With r²SCAN+rVV10, we obtain for C12H14BiBr5N2 (P21/c) a nitrogen 2p occupation number per atom of 2.7, a nitrogen 2p band centre (filled states only, valence band top at zero) of -6.51 eV, a hydrogen 1s occupation number per atom of 0.7, a hydrogen 1s band centre (filled states only, valence band top at zero) of -6.11 eV, a bismuth 6s occupation number per atom of 2.0 and a bismuth 6s band centre (filled states only, valence band top at zero) of -9.46 eV.
With DFT (r2SCAN), we obtain for Y2Si (yttrium silicide) (Cmcm) a mean atomic volume of 26.1 Å3/atom.
Calculations on C12H12BiCl3N2 (P-1) with r²SCAN shifted to the HSE06 gap+SOC yield a long-wavelength index of refraction of 1.85, an optical dielectric constant of 3.41, an index of refraction at 589 nm of 1.90, a birefringence in the long-wavelength limit of 0.193, a Δn at 589 nm of 0.211 and a reciprocal dispersive power of 20.
With DFT (r2SCAN), we obtain for HfNiP (P63/mmc) a Bader volume averaged over Hf sites of 13.0 Å^3, a Bader volume averaged over Ni sites of 13.0 Å^3 and a Bader volume averaged over P sites of 17.0 Å^3.
With DFT (r2SCAN), we obtain for the Ca-Ag-Au compound Ca2Ag3Au (Cm) a real dielectric function ε1(633 nm) of -12 and an imaginary relative permittivity (2nk) at 633 nm of 18.
With DFT (r2SCAN), we obtain for Li2La2O2TeSe (P4mm) an ab-plane effective electron mass of 0.57 m_0 and a c-axis electron effective mass of 0.99 m_0.
Calculations on Rh4Zn3Si (rhodium zinc silicide) (I4/mmm) with DFT (r2SCAN) yield a position of the reflectivity dip of 610 nm and a reflectance at the dip minimum of 48 %.
Calculations on TlBiS2 (R-3m) with r²SCAN+rVV10 yield a ∂Eg/∂p of -78.3 meV/GPa, a calculated band-gap deformation potential dE_g/d ln V of 3.83 eV, a calculated dE_g^dir/d ln V of 3.83 eV and a bulk modulus of elasticity of 48.9 GPa. When it is measured, the bulk modulus is 37.6 GPa.
Calculations on HgCd2O2Cl2 (C2/m) with DFT (r2SCAN) yield a b-axis hole mass mh,b of 1.1 m_0, a mh* (2° from a) of 2.2 m_0 and a hole effective mass at 2 degrees from the direction perpendicular to the ab plane of 11 m_0.
Calculations on Cu3Mn3S8 (copper manganese sulfide) (R-3m) with DFT (r2SCAN) yield a resistivity–mean free path product along the worst axis of 40.0 ×10⁻¹⁶ Ω m² and a spin polarisation of the current of 72 %.
With r²SCAN+SOC, we obtain for C4H4O2N2 (P21/c) a valence-band spin-splitting energy of 0.00 meV, a valence-band linear Rashba/Dresselhaus spin-splitting coefficient of 0.00 eV Å, a SOC-induced conduction-band spin splitting of 0.00 meV and a k-linear conduction-band spin-splitting coefficient of 0.00 eV Å.
With r²SCAN+U+rVV10, we obtain for C10H14MnO12 (C2/c) a Bader volume averaged over Mn sites of 10.1 Å^3, a Bader volume averaged over H sites of 3.4 Å^3, a Bader volume averaged over C sites of 7.6 Å^3 and a Bader volume averaged over O sites of 16.5 Å^3.
With r²SCAN+rVV10, we obtain for dinitrogen tetroxide (P21/c) an effective mass of electrons of 5.10 m_0.
With r²SCAN+U+rVV10, we obtain for CoMn3O8 (R-3m) an avg. spin mag. moment per Co (own + induced) of 1 μB and an avg. spin mag. moment per Mn (own + induced) of 3 μB.
Calculations on Ba2SrPuO6 (barium strontium plutonium oxide) (P21/c) with DFT (r2SCAN) yield a magnetic moment per atom of 0.00 μ_B/atom.
With hybrid DFT (HSE06), we obtain for the Y-Ag-Sn compound YAgSn (P-62m) a calculated energy gap of 0.00 eV.
With DFT (r2SCAN), we obtain for the Ta-Mn-Ir compound Ta6Mn5Ir (Immm) a mean atomic volume of 14.5 Å3/atom.
Calculations on Eu5Nb4O15 (P-3m1) with hybrid DFT (HSE06) yield a calculated minimum direct band gap of 0.71 eV.
Calculations on BaSrIrO4 (barium strontium iridium oxide) (I4mm) with DFT (r2SCAN) yield a color coordinate L* of 47, an a* coordinate in CIELAB color space of -2, a colour coordinate b* of 1 and a C* value in CIELAB color space of 2.
With r²SCAN+SOC, we obtain for Na3Ba2B6O12F (P63/m) a r²SCAN bandgap including SOC of 5.31 eV.
Calculations on La8ZnGa2 (C2/m) with DFT (r2SCAN) yield a mean atomic volume of 30.8 Å3/atom.
Calculations on TlAuI2Cl2 (C2/c) with r²SCAN+rVV10 yield a mean atomic volume of 32.3 Å3/atom.
With r²SCAN+rVV10 shifted to the HSE06 gap, we obtain for Rb6CaI8 (R-3) a refractive index perpendicular to the c axis at 589 nm of 1.81 and a refractive index along the c axis at 589 nm of 1.80.
With r²SCAN shifted to the HSE06 gap, we obtain for CsSiF5 (Imm2) an index of refraction along a at a wavelength of 589 nm of 1.33, a RI at 589 nm (along b) of 1.32 and a refractive index along the c axis at 589 nm of 1.32.